Calculated properties

formula & space group & system & measured & theory & remark & result \\
\hline
HfGeO4 & Pmn21 & - & - & PBEsol & - & crystal density 4.923 g/cm³; mean nearest-neighbor separation 1.828 angstrom; cell length a 3.834 angstrom; b-axis lattice constant 6.149 angstrom; lattice constant c 9.017 angstrom; average distance from the Ge site to its 5 nearest neighbors 1.855 angstrom \\
TlCl & Cmcm, orthorhombic & under biaxial strain of -0.5% in the (100) plane & unstrained TlCl (CsCl structure, Pm-3m): smallest direct gap = 3.41 eV (4.2 K, X6+ to X6-) & PBE & - & calculated lowest direct band-gap energy E$_{dir}$ 2.227 eV \\
HfVCr$_4$ & P$\bar{3}$m1, trigonal & - & - & PBE & - & magnetization M 0.00 μB/atom \\
w-BN & P63mc & - & BN (F-43m): volume = 5.91 Å³/atom (diffraction) & GFN1-xTB (tight binding) & - & mean atomic volume 5.9 Å^3/atom \\
Y$_2$O$_3$ & C2/m, monoclinic & at a pressure of 2 GPa & Y2O3 (Ia-3) at ambient pressure: volume = 14.91 Å³/atom (diffraction) & PBEsol & - & mean atomic volume 13.1 Å^3/atom \\
In$_2$HfMnSi$_2$ & P$\bar{3}$m1, trigonal & - & - & SevenNet-0 (machine-learned potential) & without LO-TO splitting & maximum zone-center phonon frequency (no LO-TO splitting) 175 cm^-1 \\
SiGa & P6$_3$mc, hexagonal & - & - & PBE & - & formation energy per atom 0.33 eV per atom \\
Cs$_2$ZnS$_2$ & Ibam, orthorhombic & - & - & PBE+D3(BJ) & - & mean atomic volume 31.5 Å^3/atom \\